DFT results

Within GGA-PBEsol, Ti2WAl3 [Cmmm] is found to have a volume of 15.4 Å3/atom.
MgHfNi₂ [Fm3̄m, No. 225] was studied in SOGGA, where its bulk elastic modulus equals 141 GPa.
Within DFT-LDA, Na₂PtP₂ [Cmcm, No. 63] is found to have an average DOS within approximately ±0.2 eV of the Fermi level of 0.170 states/eV per atom.
SrPdH4 [Immm] (+3% shear strain between [001] and [100]) was studied in PET-OMAD-S (machine-learned potential), where its lowest Γ-point phonon frequency excluding acoustic modes (imaginary reported as negative) equals 113.4 cm-1.
BeCdGeS3O [P1] was studied in mBJ, where its calculated lowest direct band-gap energy E_dir equals 3.401 eV.
Within HSE, CrB-type yttrium monosilicide is found to have a lowest Γ-point phonon frequency excluding acoustic modes (imaginary reported as negative) of 154.6 cm-1.
Within DFT-LDA, Na3Ag3Sb2 [R-3m] is found to have a volume of 23.6 Å3/atom.
Within GGA-PBEsol, BeHgZn₂S₄ [R3m, No. 160] (uniaxial strain ∥ [11̄00]: +1.5%, transverse dimensions constant) (remark: without LO-TO splitting) is found to have a highest optical phonon frequency at Γ of 585 cm-1.
Within r²SCAN, CrNb₂CN₂ [Immm, No. 71] ((010)-plane biaxial strain: -1.5%) is found to have a lattice parameter along the a axis of 3.040 Å, a unit-cell parameter b of 4.365 Å, a lattice parameter c of 9.187 Å, a theoretical density of 7.569 g/cm3, an average nearest-neighbor distance of 2.105 Å and a shortest Nb–neighbor distance in the first coordination shell of 2.125 Å.
Within HSE, RbK2NaBr4 [P2/m] (+3% biaxial strain in the (001) plane) is found to have a calculated band gap E_g of 5.17 eV.
Within GAM, HfZr₄TiSn₂ [C2/m, No. 12] is found to have an E_f of -0.31 eV atom⁻¹.
Within SevenNet-l3i5 (machine-learned potential), Bi4As2SeS3 [Cm] is found to have a G_H of 9.69 GPa, a VRH-averaged elastic modulus E of 24.60 GPa, a highest zone-center phonon frequency of the computed cell of 244.1 cm-1, a formation energy referenced to the C2/m phases of Bi₂AsS₂ and Bi₂AsSe₂ of 2.460 meV per atom, a Poisson's ratio (Voigt–Reuss–Hill average) of 0.269 and a polycrystalline longitudinal sound velocity of 2.103 km s⁻¹.
In₇Al [P6̄m2, No. 187] was studied in r²SCAN, where its E_f equals 0.09 eV atom⁻¹.
Within TM, full-Heusler MnCo₂Al is found to have an E_f of -0.40 eV atom⁻¹. Experimentally, MnCo2Al (alloy, Pm-3m) has a formation enthalpy of -110.4 kJ/mol, or -0.2861 eV/atom (298 K, high-temperature direct synthesis calorimetry).
CsAuMgTe₂ [Cmme, No. 67] ((010)-plane biaxial strain: +3%) was studied in SevenNet-0 (machine-learned potential), where its elastic strain energy equals 3.807 meV per atom and its average in-plane normal stress (+ tensile, − compressive) equals 0.524 GPa.
ZrIrLiAl [F-43m] (on the lattice of ZrIrCuAl) was studied in HSE (remark: without LO-TO splitting), where its highest optical phonon frequency at Γ equals 428 cm-1.
wurtzite magnesium telluride (at 2 GPa) was studied in sX-LDA, where its calculated lowest direct band-gap energy E_dir equals 3.296 eV. In experiments on MgTe (β, wurtzite, P63mc) at ambient pressure, the band gap is 3.49 eV (direct).
Within GGA-PBEsol, AgInI₄ [I4̄, No. 82] is found to have a total (electronic + ionic) dielectric constant of 6.7.
Within GGA-PBEsol, Ti₃Mo [Immm, No. 71] is found to have a volume of 16.1 Å3/atom.
Sb₃AlPAs₃ [R3m, No. 160] was studied in r²SCAN (remark: doubtful: it relaxed to a cell whose proportions differ from the given one's by over 8%), where its E_f equals 0.01 eV atom⁻¹.
Within r2SCAN+D3(BJ), BaSb [P6̄m2, No. 187] is found to have a calculated band gap E_g of 0.37 eV.
Within WC, BaSrCu2Zn2 [P-3m1] is found to have a volume of 23.8 Å3/atom.
MgGeO3 [P21/m] was studied in SevenNet-0+D3(BJ) (machine-learned potential), where its E_f equals -2.21 eV atom⁻¹. In experiments on MgGeO3 (phase not stated), the formation enthalpy is -1208.3 kJ/mol (298 K).
Ca₂RuH₆ [Fm3̄m, No. 225] was studied in DFT-LDA, where its calculated band gap E_g equals 2.37 eV.
Within r²SCAN, Ga₂AlP₂As [P3m1, No. 156] ((0001)-plane biaxial strain: +3.6%) is found to have a volume of 22.3 Å3/atom.
zinc aluminate spinel (ε_[110] = -1.5%, uniaxial) was studied in rigid-ion Morse (force field), where its elastic strain energy equals 1.644 meV per atom and its uniaxial stress (+ tensile, − compressive) equals -3.799 GPa.
Within HSE, BiAlPAs [P4̄m2, No. 115] (fixed TlAlPAs cell) is found to have a lowest Γ-point phonon frequency excluding acoustic modes (imaginary reported as negative) of -106.5 cm-1.
HfTiSe3S [C2] was studied in rVV10, where its volume equals 23.5 Å3/atom.
RbZnGaBr₆ [P312, No. 149] was studied in r²SCAN, where its total (electronic + ionic) dielectric constant equals 8.4.
rock-salt CaO [Fm-3m] (-1% biaxial strain in the (111) plane) was studied in AM05, where its elastic strain energy equals 2.090 meV per atom and its average in-plane normal stress (+ tensile, − compressive) equals -2.491 GPa.
CuInSiS₄ [I4̄, No. 82] ((001)-plane biaxial strain: +0.5%) was studied in r²SCAN, where its elastic strain energy equals 0.147 meV per atom and its average in-plane normal stress (+ tensile, − compressive) equals 0.216 GPa.
Ca2Al2In [Immm] (on the lattice of Ca2Zn2In) was studied in HSEsol, where its calculated band gap E_g equals 0.00 eV.